First-principles data

BaMnWO6 (space group P312) by r²SCAN => bulk elastic modulus 104 GPa
YHf2Al4 (space group I4/mmm), +1.6% biaxial strain in the (001) plane by r²SCAN => mean atomic volume 20.5 Å^3/atom
BaLuAuS2Te (space group Cmcm) by PET-MAD-S 1.6+D3(BJ) (machine-learned potential) => ΔE_f -1.68 eV atom⁻¹
CdSbSe2Cl (space group C2/m) by MACE-MPA-0 (machine-learned potential) => mean atomic volume 29.0 Å^3/atom
VSi (space group P213) by r²SCAN => ΔE_f -0.45 eV atom⁻¹
Ba2Pt2Pd2P3 (space group I-4m2) by PET-MAD-S 1.6 (machine-learned potential) => elastic stiffness c44 42.16 GPa, Voigt-Reuss-Hill Poisson ratio ν_VRH 0.318, longitudinal acoustic velocity (polycrystalline average) 4.259 km/s, polycrystalline shear wave velocity 2.199 km/s, Debye temperature derived from elastic moduli 268.5 K
VCrGaC (space group P3m1), P3m1 order with 33% unlike pairs by MACE-MPA-0 (machine-learned potential) => bulk elastic modulus 185 GPa
BaMgAg2V2O8 (space group P-3) by LAK => hole effective mass (harmonic mean over directions) 2.210 m_e
MoCoPt2 (space group Pmm2), spins parallel by HISS => calculated bandgap 0.00 eV
Ti4CoAu8Al3 (space group P4/mmm), at 8 GPa by HSEsol => net magnetic moment μ 0.36 μB/atom
full-Heusler Co2MnGa, +3.6% biaxial strain in the (001) plane by WC => density of states N(E) averaged over approximately E_F ± 0.2 eV 0.666 states/eV per atom, average Fermi velocity 1.753 10⁵ m/s, spin polarization near E_F 67.56 %, maximum site-projected spin moment 2.625 Bohr magnetons [measured: unstrained Co2MnGa (L21, Fm-3m): ordered moment = 3 μB (for Mn)]
Nb4W5 (space group C2/m) by PET-OMat-S (machine-learned potential) => frequency of the lowest Γ-point optical mode (negative values denote imaginary frequencies) 113.9 cm-1
ZrIr2Au (space group P4/mmm), -1% uniaxial strain along [001] by HSE06 => calculated bandgap 0.00 eV
MgZnTe2 (space group P3m1) by LDA => mean atomic volume 30.3 Å^3/atom
LaInS3 (space group Cmc2_1) by r2SCAN+D3(BJ) => ΔE_f -1.62 eV atom⁻¹
HfV3S5Te3 (space group P3m1) by SCAN+rVV10 => density of states N(E) averaged over approximately E_F ± 0.4 eV 0.400 states/eV per atom, spin polarization near E_F 25.27 %, maximum site-projected spin moment 1.250 Bohr magnetons
Cu3Bi (space group I4/mmm), on the lattice of Ni3Bi by PET-OMat-S (machine-learned potential) => bulk elastic modulus 167 GPa
V2OH2F2 (space group C2/c) by r2SCAN+rVV10 => maximum site-projected spin moment 1.557 Bohr magnetons
Cu4Al3 (space group Immm) by optPBE-vdW => density of states N(E) averaged over approximately E_F ± 0.2 eV 0.179 states/eV per atom
BaZrN2 (space group R-3m) by LDA => ΔE_f -1.75 eV atom⁻¹
Ba2RuNbO6 (space group I4/mmm) by r²SCAN => a-axis lattice constant 5.728 Å, unit cell dimension c 8.113 Å, density 7.043 g/cc, ⟨d_NN⟩ 2.178 Å
Mo4Cu3 (space group Fmmm), +3.6% uniaxial strain along [001] by PET-OMAD-S (machine-learned potential) => strain energy per atom 10.04 meV atom⁻¹, uniaxial stress (+ tensile, − compressive) 6.573 GPa
Rh2Pt4In7Sn (space group Pm) by HSE06 => ΔE_f -0.49 eV atom⁻¹
TaRu4Au (space group F-43m), on the lattice of TaFe4Au by GGA-PBEsol => ⟨d_NN⟩ 2.499 Å, average distance from the Ru site to its 6 nearest neighbors 2.367 Å
Zr3PtS6Se2 (space group C2/m) by rev-vdW-DF2 => mean atomic volume 21.9 Å^3/atom
AsNO (space group Cc), on the lattice of PNO by r²SCAN => calculated minimum direct band gap 4.026 eV
CoGa2SSe3 (space group P1) by GGA-PBEsol (remark: not the ground state) => net magnetic moment μ 0.43 μB/atom
Cu2CoI4 (space group Fmm2) by r²SCAN => hole effective mass (harmonic mean over directions) 0.809 m_e, maximum site-projected spin moment 2.395 Bohr magnetons
YCo2Al2 (space group I4/mmm) by r²SCAN => a-axis lattice constant 3.954 Å, unit cell dimension c 10.12 Å, density 5.473 g/cc, ⟨d_NN⟩ 2.446 Å
LaN (space group Fm-3m), on the lattice of ThN by CHGNet 0.3.0 (machine-learned potential) => bulk elastic modulus 154 GPa [measured: LaN (Fm-3m): bulk modulus = 135.5 GPa (powder, high-pressure XRD)]
SrPbZnSb2 (space group Cmc2_1) by r²SCAN => ΔE_f -0.52 eV atom⁻¹
TaNi4 (space group I4/m) by GGA-PBEsol => mean atomic volume 11.6 Å^3/atom